First-principles data

| formula | symmetry | system | method | remark | result | measured |
|---|---|---|---|---|---|---|
| monoclinic InTeCl | C2/m, monoclinic | in the unit cell of RhTeCl | r2SCAN+rVV10 | - | density of states within about 0.2 eV of the Fermi level 0.108 states/eV per atom | - |
| trigonal Mn3Co4Pt3 | P3m1, trigonal | - | PBEsol | doubtful: the run may have ended in a false, metastable or unconverged electronic or spin state | magnetic moment 0.62 μB per atom | - |
| triclinic TaNbPt14 | P-1, triclinic | - | HSE06 | - | formation energy -0.50 eV per atom | - |
| cubic CaMnF6 | Fm-3m, cubic | - | SevenNet-0 (machine-learned potential) | - | longitudinal speed of sound in a polycrystal 5.796 km/s; transverse speed of sound in a polycrystal 2.818 km/s; elastic Debye temperature 363.4 K | - |
| rhombohedral MgTiN2 | R-3m, rhombohedral | - | SevenNet-0 (machine-learned potential) | - | elastic constant C44 83.07 GPa; Poisson's ratio (Hill average) 0.253; longitudinal speed of sound in a polycrystal 8.735 km/s; transverse speed of sound in a polycrystal 5.024 km/s; elastic Debye temperature 772.3 K | - |
| cubic PrAg2In | Fm-3m, cubic | - | PBEsol | not the ground state | lattice constant a 7.013 Å; density 9.080 g/cm³; mean distance to the nearest neighbour 3.037 Å | a = 7.075 Å (diffraction) |
| orthorhombic Ca2SiTe4 | Imma, orthorhombic | Imma atomic arrangement with 46% mixed pairs | MACE-MPA-0 (machine-learned potential) | - | formation energy -0.68 eV per atom | - |
| monoclinic FeSeO | P21/c, monoclinic | (100)-plane biaxial strain: -2.4% | HSE06 | - | calculated band gap 2.99 eV | - |
| hexagonal KZnP | P-6m2, hexagonal | - | PET-MAD-S 1.6 (machine-learned potential) | - | shear modulus (Hill average) 31.04 GPa; Young's modulus (Hill average) 75.30 GPa; elastic constant C11 126.8 GPa; elastic constant C12 32.39 GPa; elastic constant C13 8.57 GPa; elastic constant C33 67.49 GPa | - |
| rhombohedral MgTi3Co4 | R-3m, rhombohedral | - | rVV10+SOC | - | magnetic moment 0.26 μB per atom | - |
| tetragonal SrAg4Ge3 | P4/mmm, tetragonal | - | r2SCAN | - | lattice constant a 4.464 Å; lattice constant c 8.326 Å; density 7.376 g/cm³; mean distance to the nearest neighbour 2.701 Å | - |
| cubic RbKMnF6 | F-43m, cubic | ferromagnetic alignment | Hartree-Fock | - | largest spin moment on one atom 3.189 μB | - |